Calculated properties

Crystal  Space group  measured  Theory  Volume [Å³ per atom]
dicadmium stannate  No. 12  Cd2SnO4 (Pbam): volume 12.51 Å³/atom (diffraction)  DFT-r2SCAN  13
Sn2Pb3Se2Te3  R3m  -  PET-OMat-S (machine-learned potential)  32
GaIn6P2As5  No. 160  -  DFT-r2SCAN  27
TaRu2Co  No. 123  -  DFT-r2SCAN  14